{"formula": "rock-salt sodium chloride", "sg": "Fm-3m", "experiment": "static permittivity 6.12 (298 K, at 10 kHz)", "xc": "B3LYP", "static relative permittivity": 6.6}
{"formula": "Cr2GeC MAX phase", "sg": "P63/mmc", "xc": "vdW-DF3-opt2", "Cr spin moment [Bohr magnetons]": 0.62}
{"formula": "chalcopyrite-type zinc germanium phosphide", "experiment": "smallest direct gap 2.34 eV (chalcopyrite, 298 K, at Gamma)", "xc": "BLYP", "calculated E_g (direct) [eV]": 0.68}
{"formula": "α-GeSe", "sg": "Pnma", "experiment": "a = 10.833, b = 3.836, c = 4.395 Å (orthorhombic alpha-GeSe, single crystal, 250.7 K, Pnma setting, single-crystal XRD, on the paper's own axes)", "xc": "rVV10", "lattice constant a [Å]": 11.216, "unit-cell edge length b [Å]": 3.944, "lattice parameter c [Å]": 4.520}